HSE06 gives BaSrCa2As2O (space group I4mm, No. 107) a heat of formation of -1.85 eV/atom.
HSE06 predicts that WC-type molybdenum phosphide (+3% isotropic strain within the (11-20) plane) has a theoretical band-gap energy of 0.00 eV. Experimentally, unstrained MoP (P-6m2) has a band gap of 0 eV (a metal, no gap).
PET-OMat-S (machine-learned potential) gives Zr2V2CN3 (space group Cmmm, No. 65) a lowest optical phonon frequency at Γ (imaginary shown as negative) of 150.9 cm⁻¹.
PET-OMAD-S (machine-learned potential) predicts that Ta8AlGaGe2 (space group P422, No. 89) (+2.4% equibiaxial strain in (001), other strain components zero) has a strain energy of 24.24 meV per atom and an average in-plane stress (tensile positive) of 9.293 GPa.